Compound  Symmetry  System  Functional  Remark  Volume [Å³ per atom]  experimental value
RbK2Nb3O9  P3m1, #156  -  PET-MAD-S 1.6 (machine-learned potential)  -  13.3  -
1T-hafnium diselenide  P-3m1, #164  -  r²SCAN+D3(BJ)  -  25.1  -
CaPtSe6  P-1  -  PBEsol  -  27.2  -
Ca4PBiBrCl  P2/m, #10  -  r2SCAN  -  29.4  -
Li2CdSiSe2Te2  C2, #5  -  PBEsol  -  26.3  -
LaPtGe2As  I4mm  -  r2SCAN  -  20.5  -
Mg2CuAl  Amm2, #38  -  HSE06  -  17.8  -
BaLu2O4  Cmcm, #63  -  HSE12s  -  15.0  -
Cd4MgSe2Te3  Imm2, #44  -  BEEF-vdW  -  34.1  -
Pt2InGa  P4/mmm  -  PBEsol  -  16.1  -
Ni3InSn2  Cmmm, #65  -  HISS  -  16.7  -
Ga2O3  Ia-3  -  SevenNet-l3i5 (machine-learned potential)  -  10.4  Ga2O3 (C2/m): volume = 10.44 Å³/atom (273 K, diffraction)
CsNaLiTaS4  I-4  at 1 GPa  rev-vdW-DF2  -  26.8  -
HfZrCN  P4/mmm, #123  -  OFR2  -  12.1  -
LaTiN2  R-3m, #166  -  AM05  -  12.6  -
FeS  P4/nmm  -  rVV10  -  16.4  volume = 16.98 Å³/atom (diffraction)
CsMg2Cl5  C2, #5  -  r²SCAN0  -  32.1  -
Rb5AgSOTe  P4mm, #99  -  mBEEF  -  41.4  -
Ir5Ni  P4/mmm  -  HSE06  -  13.4  -
Sn3Se4Te2  P3m1, #156  external pressure of 3 GPa  rVV10  doubtful: it relaxed to a cell whose proportions differ from the given one's by over 8%  26.7  -
rhombohedral BaBiO3  R-3  +1.6% uniaxial strain along [0001]  rMS-RPBEl  -  17.3  unstrained BaBiO3 (R-3): volume = 16.52 Å³/atom (diffraction)
GeSb2Se2Te2  R-3m, #166  ε_biax = +2% in the (10-10) plane  optPBE-vdW  -  29.2  -
zinc-blende ZnS  F-43m  -3% biaxial strain in the (111) plane  r2SCAN  -  18.7  unstrained ZnS (F-43m): volume = 20.51 Å³/atom (diffraction)
Ba2AgAs  Fm-3m, #225  -  BEEF-vdW  -  33.6  -
Zr2RuZn  P4/mmm  -  vdW-DF3-opt1  -  17.5  -
Eu4PtPd  C2/m  -  PBEsol  -  32.1  -
Sc3Y2GaN6  P-6m2, #187  -  PBEsol  -  14.2  -
Ca2IrCdC  P4/mmm  -  PBEsol  -  19.9  -
NbZrN  P4/nmm, #129  -  HSE06  -  14.7  -
HfTiIr2Cu2Ga2  P-4m2, #115  -  PBEsol  -  14.4  -
Ba3Mg2Cu2As4  P-3m1, #164  -  HSE06  -  26.1  -
NaSrZnBi  F-43m, #216  -  vdW-DF2  -  32.6  -